Calculated properties

crystal	space group	case	theory	remark	result	experimental value
Ag2SiO3	P212121	-	r2SCAN	-	ion-clamped dielectric constant (r²SCAN) 4.37	-
Cu2GaAlS4	I-4	interstitial N	the study of a defect (r2SCAN, against HSE06's band edges)	-	defect formation energy E_f (E_F at midgap, most favorable chemical potentials) 3.34 eV; interstitial formation energy at mid-gap (elemental reference) 2.31 eV	-
In2Al4O9	P-3c1, #165	hydrogen in an interstitial position	r2SCAN	may include the filling of a band	binding energy for single-H insertion -2.67 eV	-
YAlSiO5	Pbam, #55	-	r2SCAN	-	E_form -3.4 eV per atom	-
Cu2HgGeSeS3	Cm, #8	-	HSE06	-	theoretical electronic band gap 1.0 eV	-
filled skutterudite LaRu4As12(110) slab	-	-	r2SCAN	-	specific surface energy 1.3 J/m²	-
Ca2MnIr3	R-3m, #166	-	r2SCAN	-	V/N 18 Å³ per atom	-
Ra5ScO6	C2/m	-	r2SCAN	-	E_form -2.6 eV per atom	-
Rb16Hg7MnF32	P4/mmm, #123	-	r2SCAN0	the magnetic order is undecided	maximum magnetic moment on an individual atom 4.27 Bohr magnetons; net magnetization 0.05 T	-
Ge3P4	P-43m, #215	-	r2SCAN	-	V/N 20 Å³ per atom	-
SrV4O9	P4/n, #85	-	r2SCAN+U	-	B_0 55 GPa	-
YMgAl	P-62m	(11-21) surface	the study of a molecule's splitting in DFT (r2SCAN, on a path from the gas that only a learned potential relaxed)	on the MgAl side of (11−21)	r2SCAN activation energy for H2 dissociation from the gas phase 0 eV	-
CsZr2(PO4)3	R-3c	-	r2SCAN	-	V/N 15 Å³ per atom	volume = 14.69 Å³/atom (diffraction)
A15 V3Sb	-	-	r2SCAN	-	E_form -0.3 eV per atom	-
AcPd2Al5(100) slab	Immm, #71	-	r2SCAN	-	specific surface energy 1.3 J/m²	-
KMnAs	P4/nmm, #129	-	r2SCAN+rVV10	-	E_form -0.7 eV per atom	-
zeta-phase Ta4C3	-	-	r2SCAN	-	B_0 303 GPa	-
NaAgBi	P-6m2, #187	-	r2SCAN+rVV10	-	V/N 25 Å³ per atom	-
Ga7AlP8	F-43m, #216	-	the study of doping limits (r2SCAN, against HSE06's band edges)	-	depth of the n-type pinning level below the bottom of the conduction band -0.17 eV; p-type Fermi-level pinning energy above the valence-band maximum -0.44 eV	-
Ag2InBSe4	I-4, #82	sodium in an interstitial position	the study of a defect (r2SCAN, against HSE06's band edges)	-	defect formation energy E_f (E_F at midgap, most favorable chemical potentials) 1.92 eV; interstitial formation energy at mid-gap (elemental reference) -0.71 eV	-
ScGeTe3	P2_1/m, #11	-	HSE06	-	theoretical electronic band gap 0.0 eV	-
C1b MnPtSb(111) slab	-	-	r2SCAN	-	specific surface energy 1.1 J/m²	-
InGaAl2O6	C2/c, #15	-	r2SCAN, averaged at 300 K, over all directions	-	direction-averaged hole mass 2.35 m_0	-
CaNbO4	P-1, #2	substitutional tungsten on the niobium site	r2SCAN, against HSE06's band edges	-	donor CTL below the CB minimum 3.07 eV; acceptor level above the VBM 1.63 eV; deepest defect transition level, from the nearer of the VBM and CBM 2.30 eV	-
AgPd5Se8	F-43m, #216	-	r2SCAN	-	crystal density 7.00 g cm⁻³; energy relative to competing phases 35 meV atom⁻¹; crystal binding energy relative to isolated atoms 3.41 eV per atom; Fermi-level density of states 0.45 per eV per atom	-
Ba6AgP2	P-31m, #162	-	r2SCAN	-	V/N 49 Å³ per atom	-
Sc2TaCo5B2	P4/mbm	-	r2SCAN	-	V/N 12 Å³ per atom	-
MgAu2Ga	P63/mmc	(10-10) surface	r2SCAN+rVV10	-	E_vac − E_F 4.2 eV	-
Cd5TeSe4	P3m1, #156	arsenic in an interstitial position	r2SCAN+rVV10, against HSE06's band edges	-	donor CTL below the CB minimum 0.27 eV; acceptor level above the VBM 0.66 eV; deepest defect transition level, from the nearer of the VBM and CBM 0.27 eV	-
Mo3Ge	P4_2/nbc, #133	-	r2SCAN	-	theoretical electronic band gap 0.0 eV	Mo3Ge (A15, Pm-3n): band gap = 0 eV (a metal, no gap)
CaMgGa3	I-4m2	-	r2SCAN	-	rigidity modulus 41 GPa; Young's modulus of elasticity 100 GPa	-
Hf4SiN2	Cmcm	-	r2SCAN	-	B_0 201 GPa	-